According to PET-OMat-S (machine-learned potential), SrAg2SnS3Se [P1] (-0.75% uniaxial strain along [010]) has an average volume per atom of 25.6 Å³ per atom.

According to rVV10, monoclinic Pb6H18F2N2Pd [C2/m, #12] has a directionally averaged hole effective mass (harmonic mean) of 0.519 m_e.

At the PBEsol level, monoclinic ordered Ga2.5Al1.5N3As [Cm, #8] shows a ΔEf of -0.55 eV atom⁻¹.

According to HSE06, W5Rh [P4/mmm] has a near-Fermi-level density of states (DOS, window half-width ≈ 0.2 eV) of 0.635 states/eV per atom.

According to HSE06, orthorhombic Cr3WV4N4 [Amm2, #38] (cell parameters taken from Nb4WCr3N4) has a near-Fermi-level density of states (DOS, window half-width ≈ 0.4 eV) of 0.423 states/eV per atom.

According to r2SCAN, orthorhombic MoMg3N4 [Pmn2_1, #31] (biaxially strained by +0.75% in the (010) plane) (remark: doubtful: the result may have an error that comes from the set-up or the analysis) has a directionally averaged hole effective mass (harmonic mean) of 1.711 m_e.

At the MACE-MPA-0 (machine-learned potential) level, orthorhombic GaPtLaSi [Cmcm, #63] shows an average volume per atom of 20.9 Å³ per atom.

At the r2SCAN+rVV10 level, trigonal Ga2B4N5P [P3m1, #156] shows a lattice parameter a of 2.772 Å, a c-axis lattice parameter of 18.61 Å, a mass per unit volume of 3.804 g/cm^3 and a mean nearest-neighbor separation of 1.703 Å.

According to r2SCAN, tetragonal ZnHg2Be2Te5 [I-4m2, #119] has an average electron effective mass of 0.11 m_e.

According to r2SCAN, trigonal In3Pt2 [P-3m1, #164] (under uniaxial strain of -3% in the [0001] direction) (remark: doubtful) has a strain energy of 8.130 meV per atom.

At the r2SCAN level, hexagonal ScAs (scandium arsenide) [P6_3/mmc, #194] (cell parameters taken from ScSb) shows a near-Fermi-level density of states (DOS, window half-width ≈ 0.2 eV) of 0.128 states/eV per atom, a Voigt–Reuss–Hill shear modulus of 35.28 GPa, a Young's modulus E in the Hill approximation of 78.90 GPa, an elastic constant C11 of 80.08 GPa, an elastic constant C12 of 14.21 GPa and an elastic constant C13 of 0.62 GPa.

At the r2SCAN level, PdIn2F5 [P4/mmm] (+1% biaxial strain in the (001) plane) shows a near-Fermi-level density of states (DOS, window half-width ≈ 0.2 eV) of 0.065 states/eV per atom, a strain energy of -0.065 meV per atom and an average in-plane stress (tensile positive) of 0.408 GPa.

According to r2SCAN, B2 RuNb (remark: doubtful: the cell is unstable against strain in DFT) has an elastic constant C11 of 146.2 GPa, an elastic constant C12 of 301.1 GPa and an elastic constant C44 of 72.29 GPa.

According to PBEsol, cubic Li9NTe3 [Pm-3m, #221] has a directionally averaged hole effective mass (harmonic mean) of 0.492 m_e, a Voigt–Reuss–Hill shear modulus of 27.75 GPa, a Young's modulus E in the Hill approximation of 66.53 GPa, an elastic constant C11 of 67.82 GPa and an elastic constant C12 of 21.33 GPa.

At the PBE0 level, tetragonal Al2SSe2 [I4_1md, #109] (under uniaxial strain of -3.6% in the [110] direction) shows a calculated E_gap of 4.28 eV.

According to PBEsol, tetragonal ordered BaMgAl0.25Ga0.75 [I4mm, #107] (under uniaxial strain of +0.75% in the [110] direction) has a strain energy of 0.133 meV per atom and a σ (uniaxial, tension positive) of 0.293 GPa.

According to LAK, monoclinic Fe3Se4 (triiron tetraselenide) [C2/m, #12] has a net spin moment of 0.68 Bohr magnetons per atom. When it is measured, the saturation moment per atom is 0.1671 μB (powder, experimental value quoted from Tewari 2020).

At the r2SCAN level, rhombohedral InGaZnO4 (IGZO) [R3m, #160] (biaxially strained by -1.5% in the (11-20) plane) shows a lattice parameter a of 3.296 Å, a c-axis lattice parameter of 25.42 Å, a mass per unit volume of 6.440 g/cm^3, a mean nearest-neighbor separation of 1.970 Å, a shortest bond length from In to its first coordination sphere of 2.165 Å and a first-shell In bond distance (max.) of 2.199 Å. In the lab, InGaZnO4 (R-3m) shows a density of 6.1 g/cm³ (single crystal, epitaxial film, X-ray reflectivity).

According to PBEsol, tetragonal Pt3CrTi4 [P4/mmm, #123] has a calculated E_gap of 0.00 eV.

At the PBEsol level, monoclinic MnLuOTe2 [C2/m, #12] (remark: doubtful) shows a c-axis lattice parameter of 9.292 Å.

According to r2SCAN, tetragonal Al8W [I4/mmm, #139] has a lowest optical phonon frequency at Γ (imaginary shown as negative) of 128.4 cm^-1.

According to HSE06, AuCu5 [P-62m] has a near-Fermi-level density of states (DOS, window half-width ≈ 0.2 eV) of 0.242 states/eV per atom.

According to vdW-DF2, orthorhombic Al2Ru [Cmcm, #63] has a bulk elastic modulus of 142 GPa.

At the MACE-MPA-0 (machine-learned potential) level, tetragonal CoCrMn14 [P4/mmm, #123] shows an average volume per atom of 11.3 Å³ per atom.

According to PBEsol, rhombohedral Zn2ScSbO6 [R3, #146] has a directionally averaged hole effective mass (harmonic mean) of 3.606 m_e, a Voigt–Reuss–Hill shear modulus of 77.72 GPa, a Young's modulus E in the Hill approximation of 204.3 GPa, an elastic constant C11 of 311.8 GPa and an elastic constant C12 of 149.7 GPa.

At the MACE-MPA-0 (machine-learned potential) level, Ni3Si [Pm-3m] (-2% biaxial strain in the (110) plane) shows an average volume per atom of 10.5 Å³ per atom.

According to PET-OMat-S (machine-learned potential), orthorhombic Al4CoY [Cmcm, #63] (remark: without LO-TO splitting) has a highest phonon wavenumber at q = 0 (without LO–TO splitting) of 409 cm^-1.

According to HSE06, Ti4CoHg3 [P4/mmm] has a calculated E_gap of 0.00 eV.

At the MACE-MPA-0 (machine-learned potential) level, ScCu4Cd [F-43m] shows a ΔEf of -0.22 eV atom⁻¹.

At the GW (G0W0 from r2SCAN) level, tetragonal SnK2Cl4I2 [I4/mmm, #139] shows an E_onset (α = 10 μm⁻¹) of 4.945 eV, a reflectance R at λ = 589 nm of 7.613 %, an index of refraction n for 589 nm light of 1.762, an Im(ñ) at 589 nm of 0.000, an index of refraction n for 193 nm light of 1.924 and an Im(ñ) at 193 nm of 0.051.

At the PBEsol level, Sc6IrCo5 [Cmmm] (+4.5% uniaxial strain along [001], other dimensions held) (remark: doubtful) shows a strain energy of 16.63 meV per atom.

According to r2SCAN, Pt4CoCuAl6 [I4/mmm] (-0.5% biaxial strain in the (001) plane) has a near-Fermi-level density of states (DOS, window half-width ≈ 0.4 eV) of 0.339 states/eV per atom, a strain energy of 0.200 meV per atom and an average in-plane stress (tensile positive) of -0.630 GPa.